{"compound": "KAgMnBr6", "space_group": "P312", "method": "r²SCAN+U+rVV10", "zz component of the K electric-field-gradient tensor in its principal axis system [×10²¹ V/m²]": -0.55, "K-site field-gradient asymmetry parameter": 0.00, "K quadrupolar coupling constant C_Q (absolute value) [MHz]": 0.804, "highest zero-field quadrupole resonance frequency of the K nuclei [MHz]": 0.402, "zz component of the Ag electric-field-gradient tensor in its principal axis system [×10²¹ V/m²]": 1.06, "Ag-site field-gradient asymmetry parameter": 0.00}
{"compound": "La2Mn2Se5", "space_group": "Ima2", "method": "r²SCAN+rVV10", "zz component of the La electric-field-gradient tensor in its principal axis system [×10²¹ V/m²]": -5.62, "La-site field-gradient asymmetry parameter": 0.71, "La quadrupolar coupling constant C_Q (absolute value) [MHz]": 28.0, "highest zero-field quadrupole resonance frequency of the La nuclei [MHz]": 5.68}
{"compound": "Rb3CdF6", "space_group": "P2_1/c", "method": "r2SCAN", "zz component of the Cd electric-field-gradient tensor in its principal axis system [×10²¹ V/m²]": -0.96, "Cd-site field-gradient asymmetry parameter": 0.58}
{"compound": "YPd2Ge2", "space_group": "P4/nmm", "method": "r2SCAN", "zz component of the Y electric-field-gradient tensor in its principal axis system [×10²¹ V/m²]": 2.40, "Y-site field-gradient asymmetry parameter": 0.00}
{"compound": "RbC6HO4Cl2·2H2O", "space_group": "P2_1/c", "method": "r²SCAN+rVV10", "zz component of the Rb electric-field-gradient tensor in its principal axis system [×10²¹ V/m²]": 3.61, "Rb-site field-gradient asymmetry parameter": 0.43, "Rb quadrupolar coupling constant C_Q (absolute value) [MHz]": 11.7, "highest zero-field quadrupole resonance frequency of the Rb nuclei [MHz]": 6.01}
{"compound": "LaZrSe3", "space_group": "C2/m", "method": "r²SCAN+rVV10", "zz component of the La electric-field-gradient tensor in its principal axis system [×10²¹ V/m²]": 2.15, "La-site field-gradient asymmetry parameter": 0.97, "La quadrupolar coupling constant C_Q (absolute value) [MHz]": 10.7, "highest zero-field quadrupole resonance frequency of the La nuclei [MHz]": 2.07, "zz component of the Zr electric-field-gradient tensor in its principal axis system [×10²¹ V/m²]": -3.99, "Zr-site field-gradient asymmetry parameter": 0.18}
{"compound": "CsLiAg2Cl4", "space_group": "I-42m", "method": "r²SCAN+rVV10", "zz component of the Cs electric-field-gradient tensor in its principal axis system [×10²¹ V/m²]": -3.04, "Cs-site field-gradient asymmetry parameter": 0.00, "Cs quadrupolar coupling constant C_Q (absolute value) [MHz]": 0.252, "highest zero-field quadrupole resonance frequency of the Cs nuclei [MHz]": 0.054, "zz component of the Li electric-field-gradient tensor in its principal axis system [×10²¹ V/m²]": -0.015, "Li-site field-gradient asymmetry parameter": 0.00}
{"compound": "monoclinic CsSnCl3", "observed": "quadrupole coupling = 0.19 MHz (for Cs, for ¹³³Cs, at room temperature, from NMR spinning sidebands, on a powder)", "method": "r²SCAN+rVV10", "zz component of the Cs electric-field-gradient tensor in its principal axis system [×10²¹ V/m²]": 3.38, "Cs-site field-gradient asymmetry parameter": 0.18, "Cs quadrupolar coupling constant C_Q (absolute value) [MHz]": 0.280, "highest zero-field quadrupole resonance frequency of the Cs nuclei [MHz]": 0.060, "zz component of the Sn electric-field-gradient tensor in its principal axis system [×10²¹ V/m²]": -16.3, "Sn-site field-gradient asymmetry parameter": 0.15}
{"compound": "Zr4Nb2Ga3N3", "space_group": "C2/c", "method": "r2SCAN", "zz component of the Nb electric-field-gradient tensor in its principal axis system [×10²¹ V/m²]": -0.38, "Nb-site field-gradient asymmetry parameter": 0.64, "Nb quadrupolar coupling constant C_Q (absolute value) [MHz]": 2.96, "highest zero-field quadrupole resonance frequency of the Nb nuclei [MHz]": 0.476}
{"compound": "BaSr11Al4O16F4", "space_group": "P422", "method": "r2SCAN", "zz component of the Ba electric-field-gradient tensor in its principal axis system [×10²¹ V/m²]": 10.8, "Ba-site field-gradient asymmetry parameter": 0.00, "Ba quadrupolar coupling constant C_Q (absolute value) [MHz]": 61.4, "highest zero-field quadrupole resonance frequency of the Ba nuclei [MHz]": 30.7}
{"compound": "BaSc2As2", "space_group": "I4/mmm", "method": "r²SCAN+rVV10", "zz component of the Ba electric-field-gradient tensor in its principal axis system [×10²¹ V/m²]": -4.18, "Ba-site field-gradient asymmetry parameter": 0.00, "Ba quadrupolar coupling constant C_Q (absolute value) [MHz]": 23.9, "highest zero-field quadrupole resonance frequency of the Ba nuclei [MHz]": 11.9, "zz component of the Sc electric-field-gradient tensor in its principal axis system [×10²¹ V/m²]": 1.88, "Sc-site field-gradient asymmetry parameter": 0.00}
{"compound": "BaSrRu2O8", "space_group": "R-3", "method": "r2SCAN", "zz component of the Ba electric-field-gradient tensor in its principal axis system [×10²¹ V/m²]": -12.6, "Ba-site field-gradient asymmetry parameter": 0.00, "Ba quadrupolar coupling constant C_Q (absolute value) [MHz]": 72.0, "highest zero-field quadrupole resonance frequency of the Ba nuclei [MHz]": 36.0, "zz component of the Sr electric-field-gradient tensor in its principal axis system [×10²¹ V/m²]": 0.30, "Sr-site field-gradient asymmetry parameter": 0.00}
{"compound": "InGa2CrS6", "space_group": "C2/c", "method": "r2SCAN", "zz component of the In electric-field-gradient tensor in its principal axis system [×10²¹ V/m²]": -6.20, "In-site field-gradient asymmetry parameter": 0.03, "In quadrupolar coupling constant C_Q (absolute value) [MHz]": 116, "highest zero-field quadrupole resonance frequency of the In nuclei [MHz]": 19.3, "zz component of the Ga electric-field-gradient tensor in its principal axis system [×10²¹ V/m²]": -3.07, "Ga-site field-gradient asymmetry parameter": 0.95}
{"compound": "Rh2GeP", "space_group": "P2_1/c", "method": "r2SCAN", "zz component of the Ge electric-field-gradient tensor in its principal axis system [×10²¹ V/m²]": 9.32, "Ge-site field-gradient asymmetry parameter": 0.78, "Ge quadrupolar coupling constant C_Q (absolute value) [MHz]": 44.2, "highest zero-field quadrupole resonance frequency of the Ge nuclei [MHz]": 6.98, "zz component of the P electric-field-gradient tensor in its principal axis system [×10²¹ V/m²]": -4.07, "P-site field-gradient asymmetry parameter": 0.30}
{"compound": "Ba4HfRu3O12", "space_group": "R-3m", "method": "r2SCAN", "zz component of the Hf electric-field-gradient tensor in its principal axis system [×10²¹ V/m²]": 3.21, "Hf-site field-gradient asymmetry parameter": 0.00, "Hf quadrupolar coupling constant C_Q (absolute value) [MHz]": 262, "highest zero-field quadrupole resonance frequency of the Hf nuclei [MHz]": 56.0}
{"compound": "Zr2Mn3Ni4", "space_group": "C2/m", "method": "r2SCAN", "zz component of the Zr electric-field-gradient tensor in its principal axis system [×10²¹ V/m²]": 4.66, "Zr-site field-gradient asymmetry parameter": 0.42, "Zr quadrupolar coupling constant C_Q (absolute value) [MHz]": 19.8, "highest zero-field quadrupole resonance frequency of the Zr nuclei [MHz]": 5.76, "zz component of the Ni electric-field-gradient tensor in its principal axis system [×10²¹ V/m²]": -2.97, "Ni-site field-gradient asymmetry parameter": 0.65}
{"compound": "CaLaBiO", "space_group": "P4/nmm", "method": "r²SCAN+rVV10", "zz component of the O electric-field-gradient tensor in its principal axis system [×10²¹ V/m²]": -1.51, "O-site field-gradient asymmetry parameter": 0.00, "O quadrupolar coupling constant C_Q (absolute value) [MHz]": 0.933, "highest zero-field quadrupole resonance frequency of the O nuclei [MHz]": 0.280}
{"compound": "Mg4RhIrGe2", "space_group": "P-6m2", "method": "r2SCAN", "zz component of the Rh electric-field-gradient tensor in its principal axis system [×10²¹ V/m²]": -2.33, "Rh-site field-gradient asymmetry parameter": 0.00}
{"compound": "Sr2Rh2Al3", "space_group": "C2/m", "method": "r2SCAN", "zz component of the Sr electric-field-gradient tensor in its principal axis system [×10²¹ V/m²]": -9.95, "Sr-site field-gradient asymmetry parameter": 0.32, "Sr quadrupolar coupling constant C_Q (absolute value) [MHz]": 73.4, "highest zero-field quadrupole resonance frequency of the Sr nuclei [MHz]": 12.1, "zz component of the Rh electric-field-gradient tensor in its principal axis system [×10²¹ V/m²]": -10.8, "Rh-site field-gradient asymmetry parameter": 0.29}
{"compound": "Ca2Fe2O7", "space_group": "Fd-3m", "method": "r²SCAN+U", "zz component of the Ca electric-field-gradient tensor in its principal axis system [×10²¹ V/m²]": -7.37, "Ca-site field-gradient asymmetry parameter": 0.00, "Ca quadrupolar coupling constant C_Q (absolute value) [MHz]": 7.27, "highest zero-field quadrupole resonance frequency of the Ca nuclei [MHz]": 1.56, "zz component of the Fe electric-field-gradient tensor in its principal axis system [×10²¹ V/m²]": 0.89, "Fe-site field-gradient asymmetry parameter": 0.00}
{"compound": "RbAuTe4", "space_group": "C2/c", "method": "r²SCAN+rVV10", "zz component of the Rb electric-field-gradient tensor in its principal axis system [×10²¹ V/m²]": 4.01, "Rb-site field-gradient asymmetry parameter": 0.30, "Rb quadrupolar coupling constant C_Q (absolute value) [MHz]": 13.0, "highest zero-field quadrupole resonance frequency of the Rb nuclei [MHz]": 6.58}
{"compound": "CaAl4S7", "space_group": "Pmn2_1", "method": "r2SCAN", "zz component of the Ca electric-field-gradient tensor in its principal axis system [×10²¹ V/m²]": -0.43, "Ca-site field-gradient asymmetry parameter": 0.65, "Ca quadrupolar coupling constant C_Q (absolute value) [MHz]": 0.420, "highest zero-field quadrupole resonance frequency of the Ca nuclei [MHz]": 0.086}
{"compound": "NbRu4Ga3", "space_group": "Pmmm", "method": "r2SCAN", "zz component of the Nb electric-field-gradient tensor in its principal axis system [×10²¹ V/m²]": 3.56, "Nb-site field-gradient asymmetry parameter": 0.23, "Nb quadrupolar coupling constant C_Q (absolute value) [MHz]": 27.5, "highest zero-field quadrupole resonance frequency of the Nb nuclei [MHz]": 4.57}
{"compound": "GaAm3O6", "space_group": "Cmc2_1", "method": "r2SCAN", "zz component of the Ga electric-field-gradient tensor in its principal axis system [×10²¹ V/m²]": -4.64, "Ga-site field-gradient asymmetry parameter": 0.83, "Ga quadrupolar coupling constant C_Q (absolute value) [MHz]": 19.2, "highest zero-field quadrupole resonance frequency of the Ga nuclei [MHz]": 10.6}